HSE06@PBE run on fluorite-type SrCl2 (space group Fm-3m) finished: calculated direct gap E_g,dir = 6.868 eV; vs observed: band gap = 7.5 eV (Cl K and L2)
r²SCAN+rVV10 run on LaFeSi (space group P4/nmm), (100) surface, 4.0 Å film (remark: doubtful: it includes the strain energy of another functional's geometry) finished: surface energy = 1.35 J/m2